{"compound": "orthorhombic manganese monophosphide", "space_group": "Pnma", "system": "(100) slab, 7.7 Å slab", "method": "WC", "work function φ [eV]": 4.86}
{"compound": "SnTe", "space_group": "R-3m", "system": "sheet, 1 layer", "method": "HSEsol", "calculated energy gap [eV]": 0.82, "measured": "SnTe (ferroelectric distorted rock salt, 1 unit cell thick, Fm-3m): band gap 1.5 eV (few layers, film, 0.63 nm, (001) face, 4.7 K, scanning tunneling spectroscopy)"}
{"compound": "triclinic SnGeSi2O8", "space_group": "P1", "system": "B_Si center (site 2 of 2), site fraction 1/4", "method": "PBEsol", "ΔE_sub [eV]": 3.69}
{"compound": "monoclinic InScGa2Al2N6", "space_group": "Cm", "method": "r²SCAN", "remark": "doubtful: it includes the strain energy of another functional's geometry", "ΔEf [eV per atom]": -1.03}